Simulation summary

AgCu2In4 (space group #166); r2SCAN+SOC; V/N: 20.7 A^3/atom
cubic Laves phase YCo2 (space group #227), ε_biax = +0.8% in the (111) plane; DFT-PBEsol; V/N: 14.7 A^3/atom [experiment: unstrained YCo2 (Fd-3m): volume 15.65 Å³/atom (diffraction)]
PbMgSe2 (space group #12); DFT-r2SCAN; V/N: 25.1 A^3/atom
PtBi2 (space group #12); DFT-r2SCAN; V/N: 26.2 A^3/atom [experiment: PtBi2 (Pa-3): volume 25.08 Å³/atom (diffraction)]
BaSrZr2O6 (space group #160); MACE-MPA-0 (machine-learned potential); V/N: 15.1 A^3/atom
TeAs2 (space group #164), -0.75% uniaxial strain parallel to [1-100]; SCAN+rVV10; V/N: 24.1 A^3/atom
HfPd8 (space group I4/mmm), +1% uniaxial strain along [001]; DFT-HSE06; V/N: 15.4 A^3/atom
Al (space group #191); DFT-r2SCAN; V/N: 16.4 A^3/atom [experiment: Al (Fm-3m): volume 16.41 Å³/atom (diffraction)]
Lu3Ru2Al (space group #123); DFT-r2SCAN; V/N: 19.5 A^3/atom
cubic ScB12; MACE-MPA-0 (machine-learned potential); V/N: 7.8 A^3/atom [experiment: volume 7.80 Å³/atom (diffraction)]
HfZr2TiO8 (space group #21), ε_biax = +3% in the (010) plane; DFT (LDA); V/N: 13.4 A^3/atom
CaCdNb4O12 (space group #12), -1% uniaxial strain parallel to [010]; DFT-PBEsol; V/N: 12.8 A^3/atom
TiZnPt10P2 (space group I4/mmm); PET-MAD-S 1.6 (machine-learned potential); V/N: 15.1 A^3/atom
Bi5SbS4Te5 (space group #156); rev-vdW-DF2; V/N: 30.3 A^3/atom
InGaB2As4 (space group #8), 2.5 GPa; DFT-PBEsol; V/N: 18.3 A^3/atom
K2SrPbI6 (space group #225); DFT-r2SCAN; V/N: 51.8 A^3/atom
P2S3 (space group Pnma); rev-vdW-DF2; V/N: 20.0 A^3/atom
FeBr2 (space group #12); r2SCAN+rVV10 (remark: not the ground state); V/N: 25.0 A^3/atom [experiment: FeBr2 (P-3m1): volume 25.63 Å³/atom (293 K, diffraction)]
Cd2LaRh (space group #63), +1% uniaxial strain parallel to [010]; DFT-r2SCAN; V/N: 22.9 A^3/atom
CsCl-type SrO; MACE-MPA-0+D3(BJ) (machine-learned potential); V/N: 15.2 A^3/atom [experiment: SrO (Fm-3m): volume 14.99 Å³/atom (diffraction)]
Co5Pt4 (space group #139); EAM (force field); V/N: 12.7 A^3/atom
In3B3N4Sb2 (space group #38); r2SCAN+D3(BJ); V/N: 18.5 A^3/atom
Hf4ZrS9Se (space group #156); HSE06+D3; V/N: 23.1 A^3/atom
C10H8ClN3 (space group #2); HSE06+D3(BJ); V/N: 10.3 A^3/atom [experiment: volume 10.36 Å³/atom (100 K, diffraction)]
InGeP (space group P63mc); DFT-PBEsol; V/N: 21.0 A^3/atom
ordered TiS1.5Te0.5 (space group #156), 2 GPa; r2SCAN+D3(BJ); V/N: 20.0 A^3/atom
HfPtSe4 (space group #1), Cm ordering, 33% unlike pairs; r2SCAN+D3(BJ); V/N: 23.9 A^3/atom
Zr2TiVS8 (space group #164), 1 GPa; rev-vdW-DF2; V/N: 19.6 A^3/atom
Ni2PtAl3 (space group #156); DFT-PBEsol; V/N: 13.4 A^3/atom
Fe6BSi2 (space group #189), ε_biax = -1.5% in the (0001) plane; DFT-r2SCAN; V/N: 10.6 A^3/atom
CuGa4MnSe8 (space group R3m), +4.5% biaxial strain in the (0001) plane; DFT-r2SCAN; V/N: 22.9 A^3/atom
Ca3Y (space group #65); DFT-r2SCAN; V/N: 39.8 A^3/atom